DFT results

1. L12 Ni3Al: AM05 isotropic shear modulus 97.6 GPa, isotropic Young's modulus 253 GPa, isotropic Poisson ratio ν 0.296, elastic stiffness c11 276 GPa, elastic stiffness c12 172 GPa, elastic stiffness c13 172 GPa; vs lab value: shear modulus 77 GPa (γ', polycrystalline average), Young's modulus 201 GPa (γ', polycrystalline average), Poisson's ratio 0.3 (L1_2), C11 227 GPa (γ'), C12 148 GPa (quoted from Yoo)
2. Pt: AM05 isotropic shear modulus 65.7 GPa, isotropic Young's modulus 183 GPa, isotropic Poisson ratio ν 0.395, elastic stiffness c11 360 GPa, elastic stiffness c12 256 GPa, elastic stiffness c13 256 GPa; vs lab value: shear modulus 61 GPa (fcc, commercial purity), Young's modulus 173 GPa (293 K, 99.9% Pt), Poisson's ratio 0.39, C11 347 GPa (cubic, single crystal, 298 K), C12 251 GPa (fcc)
3. wurtzite CdS: revPBE+D3 isotropic shear modulus 13.8 GPa, isotropic Young's modulus 38.4 GPa, isotropic Poisson ratio ν 0.391, elastic stiffness c11 77.8 GPa, elastic stiffness c12 52.1 GPa, elastic stiffness c13 45.0 GPa; vs lab value: shear modulus 15 GPa (hexagonal, polycrystal, 293 K), Young's modulus 45 GPa, Poisson's ratio 0.364 (isotropic average of measured elastic constants), C11 86.5 GPa (greenockite, single crystal, 298 K), C12 58.1 GPa (wurtzite, 300 K), C13 45.67 GPa (B4 (α-ZnS type), 300 K)
4. YAP (YAlO3): rVV10 isotropic shear modulus 111 GPa, isotropic Young's modulus 278 GPa, isotropic Poisson ratio ν 0.256, elastic stiffness c11 291 GPa, elastic stiffness c12 128 GPa, elastic stiffness c13 116 GPa
5. wurtzite AlN (P63mc): B3LYP isotropic shear modulus 137 GPa, isotropic Young's modulus 336 GPa, isotropic Poisson ratio ν 0.225, elastic stiffness c11 408 GPa, elastic stiffness c12 128 GPa, elastic stiffness c13 94.5 GPa; vs lab value: shear modulus 126 GPa (ceramic, hot-pressed), Young's modulus 310 GPa (ceramic, 99.8% purity), Poisson's ratio 0.25 (hexagonal, ceramic), C11 410 GPa (wurtzite, 300 K), C12 149 GPa, C13 99 GPa (wurtzite, 298 K)
6. delta-AlO(OH) (Pmn2_1, No. 31): revPBE isotropic shear modulus 117 GPa, isotropic Young's modulus 271 GPa, isotropic Poisson ratio ν 0.156, elastic stiffness c11 380 GPa, elastic stiffness c12 61.5 GPa, elastic stiffness c13 97.1 GPa; vs lab value: shear modulus 145.2 GPa (single crystal, Brillouin scattering)
7. rock-salt PdH: r2SCAN+D4 isotropic shear modulus 49.3 GPa, isotropic Young's modulus 137 GPa, isotropic Poisson ratio ν 0.387, elastic stiffness c11 240 GPa, elastic stiffness c12 183 GPa, elastic stiffness c13 183 GPa
8. L12 ZrRh3 (Pm-3m): optB88-vdW isotropic shear modulus 112 GPa, isotropic Young's modulus 285 GPa, isotropic Poisson ratio ν 0.280, elastic stiffness c11 322 GPa, elastic stiffness c12 163 GPa, elastic stiffness c13 163 GPa
9. hcp Hf: RPBE isotropic shear modulus 55.8 GPa, isotropic Young's modulus 142 GPa, isotropic Poisson ratio ν 0.269, elastic stiffness c11 175 GPa, elastic stiffness c12 65.9 GPa, elastic stiffness c13 62.3 GPa; vs lab value: shear modulus 56 GPa (hcp), Young's modulus 138 GPa (hcp, 294 K), Poisson's ratio 0.26 (293 K), C11 181.1 GPa (hexagonal, single crystal, 293 K), C12 74.5 GPa (single crystal), C13 66.1 GPa (α, hcp, single crystal, 298 K, adiabatic)
10. NaBrO3 (P213): PBE0 isotropic shear modulus 17.0 GPa, isotropic Young's modulus 42.2 GPa, isotropic Poisson ratio ν 0.243, elastic stiffness c11 51.6 GPa, elastic stiffness c12 15.2 GPa, elastic stiffness c13 15.2 GPa; vs lab value: shear modulus 16.68 GPa (cubic, single crystal, 298 K, Hill average of single-crystal constants, adiabatic, ultrasonic pulse), Poisson's ratio 0.265 (cubic, single crystal, 298 K, Hill average of single-crystal constants, adiabatic, ultrasonic pulse), C11 54.78 GPa (single crystal), C12 16.76 GPa (single crystal)
11. MgO: DFT-r2SCAN isotropic shear modulus 135 GPa, isotropic Young's modulus 319 GPa, isotropic Poisson ratio ν 0.181, elastic stiffness c11 312 GPa, elastic stiffness c12 94.7 GPa, elastic stiffness c13 94.7 GPa; vs lab value: shear modulus 132 GPa (periclase, 298 K, polycrystalline average), Young's modulus 303.4 GPa (ceramic), Poisson's ratio 0.173 (isotropic-solid value), C11 294 GPa (periclase, single crystal, 298 K, adiabatic), C12 95.36 GPa (single crystal, 298 K)
12. tetragonal TlInSe2 (I4/mcm): SCAN isotropic shear modulus 13.9 GPa, isotropic Young's modulus 35.9 GPa, isotropic Poisson ratio ν 0.292, elastic stiffness c11 43.4 GPa, elastic stiffness c12 18.0 GPa, elastic stiffness c13 15.8 GPa; vs lab value: C11 42.11 GPa (single crystal, ultrasonic pulse-echo overlap), C12 12.59 GPa (single crystal, ultrasonic pulse-echo overlap), C13 8.93 GPa (single crystal, ultrasonic pulse-echo overlap)
13. rutile NiF2 (P4_2/mnm, No. 136): RPBE isotropic shear modulus 38.7 GPa, isotropic Young's modulus 102 GPa, isotropic Poisson ratio ν 0.313, elastic stiffness c11 113 GPa, elastic stiffness c12 75.4 GPa, elastic stiffness c13 67.9 GPa; vs lab value: shear modulus 45.9 GPa, Poisson's ratio 0.331 (rutile, 300 K, Hill average from single-crystal elastic constants, ultrasonic pulse), C11 145 GPa (300 K, ultrasonic pulse superposition), C12 110.4 GPa (300 K, ultrasonic pulse superposition), C13 90.9 GPa (300 K, ultrasonic pulse superposition)
14. rock-salt PbSe (Fm-3m, No. 225): BEEF-vdW isotropic shear modulus 26.0 GPa, isotropic Young's modulus 65.1 GPa, isotropic Poisson ratio ν 0.253, elastic stiffness c11 108 GPa, elastic stiffness c12 11.8 GPa, elastic stiffness c13 11.8 GPa; vs lab value: shear modulus 25.9 GPa (clausthalite), Young's modulus 64.3 GPa (polycrystal, PECS sintered, resonant ultrasound spectroscopy), Poisson's ratio 0.29 (rock salt, ultrasonic sound velocity), C11 123.7 GPa (300 K), C12 19.3 GPa (300 K)
15. hexagonal WB4 (P6_3/mmc, No. 194): LAK isotropic shear modulus 223 GPa, isotropic Young's modulus 536 GPa, isotropic Poisson ratio ν 0.202, elastic stiffness c11 586 GPa, elastic stiffness c12 106 GPa, elastic stiffness c13 93.8 GPa
16. cubic CoS2 (Pa-3, No. 205): revPBE+D3 isotropic shear modulus 91.3 GPa, isotropic Young's modulus 221 GPa, isotropic Poisson ratio ν 0.213, elastic stiffness c11 264 GPa, elastic stiffness c12 61.2 GPa, elastic stiffness c13 61.2 GPa
17. diamond (C): LAK isotropic shear modulus 561 GPa, isotropic Young's modulus 1179 GPa, isotropic Poisson ratio ν 0.0510, elastic stiffness c11 1117 GPa, elastic stiffness c12 97.6 GPa, elastic stiffness c13 97.6 GPa; vs lab value: shear modulus 533.4 GPa (diamond, isotropic average), Young's modulus 1141 GPa (diamond, natural diamond), Poisson's ratio 0.07 (diamond, indenter), C11 1076.4 GPa (cubic, 298 K), C12 125 GPa (diamond, 300 K)
18. rock-salt NbN: MS2 isotropic shear modulus 137 GPa, isotropic Young's modulus 361 GPa, isotropic Poisson ratio ν 0.318, elastic stiffness c11 730 GPa, elastic stiffness c12 131 GPa, elastic stiffness c13 131 GPa; vs lab value: shear modulus 165 GPa (Voigt average of elastic constants measured by neutron scattering), Young's modulus 400 GPa (sound velocity), Poisson's ratio 0.26 (sound velocity), C11 608 GPa (295 K, neutron scattering), C12 134 GPa (295 K, neutron scattering)
19. Cs2W3O9(TeO3) (P63): AM05 isotropic shear modulus 24.3 GPa, isotropic Young's modulus 62.3 GPa, isotropic Poisson ratio ν 0.281, elastic stiffness c11 150 GPa, elastic stiffness c12 57.8 GPa, elastic stiffness c13 22.6 GPa
20. NaCl-type LiBr: revPBE+D3 isotropic shear modulus 23.7 GPa, isotropic Young's modulus 57.2 GPa, isotropic Poisson ratio ν 0.205, elastic stiffness c11 64.4 GPa, elastic stiffness c12 16.3 GPa, elastic stiffness c13 16.3 GPa; vs lab value: shear modulus 14.7 GPa (rock salt, 300 K, Hill average of single-crystal elastic constants, ultrasonic pulse), Young's modulus 37.67 GPa (NaCl structure, polycrystal, 298 K, Voigt-Reuss-Hill average of single-crystal constants, from single-crystal elastic constants), Poisson's ratio 0.256 (298 K, isotropic value quoted from compiled elastic data), C11 39.4 GPa (rocksalt), C12 18.8 GPa (single crystal, 298 K)
21. α-BeO: B3LYP isotropic shear modulus 169 GPa, isotropic Young's modulus 403 GPa, isotropic Poisson ratio ν 0.196, elastic stiffness c11 460 GPa, elastic stiffness c12 119 GPa, elastic stiffness c13 84.0 GPa; vs lab value: shear modulus 165 GPa (293 K, polycrystal average from single-crystal data), Young's modulus 350 GPa (wurtzite, ceramic), Poisson's ratio 0.25 (ceramic, rough typical value), C11 470 GPa (bromellite, 298 K), C12 126.5 GPa (bromellite, single crystal), C13 88.5 GPa (at room temperature, on a single crystal)
22. A-type La2O3: r2SCAN+D3 isotropic shear modulus 45.0 GPa, isotropic Young's modulus 120 GPa, isotropic Poisson ratio ν 0.339, elastic stiffness c11 218 GPa, elastic stiffness c12 130 GPa, elastic stiffness c13 87.8 GPa
23. NaLiHSiB3O8 (P21/c): vdW-DF-cx isotropic shear modulus 35.5 GPa, isotropic Young's modulus 87.4 GPa, isotropic Poisson ratio ν 0.233, elastic stiffness c11 118 GPa, elastic stiffness c12 27.6 GPa, elastic stiffness c13 11.0 GPa
24. γ-Ni2SiO4: AM05 isotropic shear modulus 88.9 GPa, isotropic Young's modulus 235 GPa, isotropic Poisson ratio ν 0.319, elastic stiffness c11 347 GPa, elastic stiffness c12 150 GPa, elastic stiffness c13 150 GPa; vs lab value: shear modulus 106 GPa (spinel, single crystal, 298 K), C11 366 GPa (single crystal, 293 K, Brillouin spectroscopy), C12 155 GPa (spinel, single crystal, 298 K); Ni2SiO4 (olivine, Pnma): Poisson's ratio 0.29 (single crystal, 298 K, Hill average of single-crystal constants, Brillouin scattering)
25. zinc-blende BeTe: r2SCANh isotropic shear modulus 43.7 GPa, isotropic Young's modulus 106 GPa, isotropic Poisson ratio ν 0.208, elastic stiffness c11 103 GPa, elastic stiffness c12 38.9 GPa, elastic stiffness c13 38.9 GPa; vs lab value: BeTe (F-43m): C11 89 GPa (film, Raman frequencies of folded acoustic phonons)
26. rock-salt EuTe (Fm-3m): rVV10 isotropic shear modulus 24.3 GPa, isotropic Young's modulus 59.9 GPa, isotropic Poisson ratio ν 0.232, elastic stiffness c11 99.2 GPa, elastic stiffness c12 6.3 GPa, elastic stiffness c13 6.3 GPa; vs lab value: C11 93.6 GPa (single crystal, 77.6 K, ultrasonic velocities), C12 6.7 GPa (single crystal, 77.6 K, ultrasonic velocities)
27. antifluorite Mg2Ge: optB88-vdW isotropic shear modulus 44.3 GPa, isotropic Young's modulus 103 GPa, isotropic Poisson ratio ν 0.165, elastic stiffness c11 112 GPa, elastic stiffness c12 21.3 GPa, elastic stiffness c13 21.3 GPa; vs lab value: shear modulus 46.8 GPa (Voigt average from measured stiffnesses), C11 117.9 GPa (sound velocities), C12 23 GPa (sound velocities)
28. AlB2-type ScB2: DFT-HSE06 isotropic shear modulus 213 GPa, isotropic Young's modulus 472 GPa, isotropic Poisson ratio ν 0.109, elastic stiffness c11 534 GPa, elastic stiffness c12 48.2 GPa, elastic stiffness c13 61.2 GPa; vs lab value: Young's modulus 480 GPa (experiment quoted from Levchenko et al.)
29. ZnO: vdW-DF-cx isotropic shear modulus 38.8 GPa, isotropic Young's modulus 107 GPa, isotropic Poisson ratio ν 0.374, elastic stiffness c11 196 GPa, elastic stiffness c12 121 GPa, elastic stiffness c13 106 GPa; vs lab value: shear modulus 45 GPa (hexagonal, polycrystal, 293 K), Young's modulus 125 GPa (ceramic, approximate, extrapolated to zero porosity, ultrasonic velocity), Poisson's ratio 0.36 (polycrystal, 298 K), C11 209.7 GPa (zincite, single crystal, 298 K), C12 120 GPa (zincite, single crystal, 298 K), C13 105.1 GPa (single crystal, 300 K)
30. mullite-type Bi2Ga4O9: AM05 isotropic shear modulus 51.3 GPa, isotropic Young's modulus 129 GPa, isotropic Poisson ratio ν 0.260, elastic stiffness c11 124 GPa, elastic stiffness c12 64.7 GPa, elastic stiffness c13 51.1 GPa
31. cubic KF (Fm-3m, No. 225): r2SCAN+rVV10 isotropic shear modulus 18.7 GPa, isotropic Young's modulus 48.1 GPa, isotropic Poisson ratio ν 0.288, elastic stiffness c11 85.6 GPa, elastic stiffness c12 14.1 GPa, elastic stiffness c13 14.1 GPa; vs lab value: shear modulus 16.7 GPa (NaCl structure, polycrystal, 298 K, Voigt-Reuss-Hill average of single-crystal constants, from single-crystal elastic constants), Young's modulus 41 GPa, Poisson's ratio 0.28, C11 64.9 GPa (single crystal, 300 K), C12 14.6 GPa (NaCl structure, single crystal, 298 K, adiabatic, ultrasonic)
32. B1 BaS: revTPSS isotropic shear modulus 25.1 GPa, isotropic Young's modulus 63.0 GPa, isotropic Poisson ratio ν 0.257, elastic stiffness c11 97.2 GPa, elastic stiffness c12 16.3 GPa, elastic stiffness c13 16.3 GPa